Y₂Ge₂N₄Se (P3̄) / r2SCAN+rVV10 / atomic volume 16.0 Å^3/atom
SiAs₂S₅ (C2) / r2SCAN+rVV10 / atomic volume 27.4 Å^3/atom
CoF2 (Pbcn) / r2SCAN+rVV10 / atomic volume 11.3 Å^3/atom [lab value: CoF2 (P42/mnm): volume = 11.69 Å³/atom (diffraction)]
ScMn3P3 (R3m) / r2SCAN+rVV10 / atomic volume 16.8 Å^3/atom
HfAl₃Si (P4̄m2), nonmagnetic calculation / DFT-r2SCAN / atomic volume 16.9 Å^3/atom
TiRu3B2 (Pnma) / DFT-r2SCAN / atomic volume 11.2 Å^3/atom
BaMoO₃ (P6₃/mmc) / DFT-r2SCAN / atomic volume 13.6 Å^3/atom
Bi₂RuO₇ (P2₁) / r2SCAN+rVV10 / atomic volume 14.6 Å^3/atom
Hf(CO₃)₂ (P2₁/c) / r2SCAN+rVV10 / atomic volume 12.0 Å^3/atom
NaCoTaO₄ (P2₁/c) / r2SCAN+U / atomic volume 11.3 Å^3/atom
BaPbLa₂Ni₂Ru₂O₁₂ (R3̄) / DFT-r2SCAN / atomic volume 12.3 Å^3/atom
Hf2Ta5W6 (R-3m) / DFT-r2SCAN / atomic volume 18.1 Å^3/atom
ScAlSe₃ (C2/m), nonmagnetic calculation / r2SCAN+rVV10 / atomic volume 25.1 Å^3/atom
Mn₂Ni₂SbTe (F4̄3m) / DFT-r2SCAN / atomic volume 17.4 Å^3/atom
TlAgHg₂Si₂O₂F₁₂ (P1) / DFT-r2SCAN / atomic volume 12.2 Å^3/atom
CoTe (C2/m) / DFT-r2SCAN / atomic volume 23.2 Å^3/atom